First-principles data

PET-OMat-S+D3(BJ) (machine-learned potential) run on S (P3121), +1.6% biaxial strain in the (11-20) plane (remark: without LO-TO splitting) finished: highest optical phonon frequency at Γ = 452 cm-1; vs observed: unstrained S (orthorhombic (rhombic), Fddd): highest zone-centre phonon = 473 cm⁻¹ (polycrystal, 300 K, Raman-active Ag internal mode, Raman scattering)
Vashishta (force field) run on 3C-silicon carbide, uniaxial strain ∥ [110]: +3%, transverse dimensions constant (remark: without LO-TO splitting) finished: highest optical phonon frequency at Γ = 854 cm-1; vs observed: unstrained SiC (3C (zinc blende), F-43m): highest zone-centre phonon = 797.5 cm⁻¹ (292 K, FTIR reflectance)
GGA-PBE run on L10 PtZn (P4/mmm, #123), under an applied pressure of 12 GPa (remark: without LO-TO splitting) finished: highest optical phonon frequency at Γ = 222 cm-1
CHGNet 0.3.0 (machine-learned potential) run on rhombohedral Al2NP (R3m, #160), (0001)-plane biaxial strain: +1.5% (remark: doubtful: it relaxed to a cell whose proportions differ from the given one's by over 8%; without LO-TO splitting) finished: highest optical phonon frequency at Γ = 476 cm-1
PET-OMat-S (machine-learned potential) run on PtAsF, 2D slab, in-plane uniaxial ε = +1.5%, ⊥ shortest lattice translation (remark: without LO-TO splitting) finished: highest optical phonon frequency at Γ = 314 cm-1
PET-OMAD-S (machine-learned potential) run on orthorhombic ordered Mg0.5Cd0.5F2 (Cmmm, #65), (010)-plane biaxial strain: +3% (remark: without LO-TO splitting) finished: highest optical phonon frequency at Γ = 461 cm-1
SevenNet-l3i5 (machine-learned potential) run on trigonal CsNaSnF6 (P3m1, #156) (remark: without LO-TO splitting) finished: highest optical phonon frequency at Γ = 529 cm-1
r²SCAN run on hexagonal indium arsenide (P6_3/mmc, #194) (remark: without LO-TO splitting) finished: highest optical phonon frequency at Γ = 149 cm-1; vs observed: InAs (zinc blende, F-43m): highest zone-centre phonon = 217.3 cm⁻¹ (300 K, Raman)
GFN1-xTB (tight binding) run on orthorhombic ordered Si0.5Ge0.5 (Pmma, #51), (100)-plane biaxial strain: +2.4% (remark: without LO-TO splitting) finished: highest optical phonon frequency at Γ = 416 cm-1; vs observed: Si0.5Ge0.5 (diamond-type random alloy, Fd-3m): highest zone-centre phonon = 490 cm⁻¹ (film, 300 K, Raman scattering)
PET-OMat-S (machine-learned potential) run on rhombohedral InB3Sb4 (R3m, #160) (remark: without LO-TO splitting) finished: highest optical phonon frequency at Γ = 610 cm-1
GFN1-xTB (tight binding) run on monoclinic ordered Ge0.25Si0.75 (P2_1/m, #11), under an applied pressure of 4.5 GPa (remark: without LO-TO splitting) finished: highest optical phonon frequency at Γ = 483 cm-1; vs observed: Ge0.25Si0.75 (diamond-type random alloy, Fd-3m): highest zone-centre phonon = 502 cm⁻¹ (film, 300 K, Raman scattering)
GGA-PBEsol run on YGa2InN4 (P2/m) (remark: without LO-TO splitting) finished: highest optical phonon frequency at Γ = 606 cm-1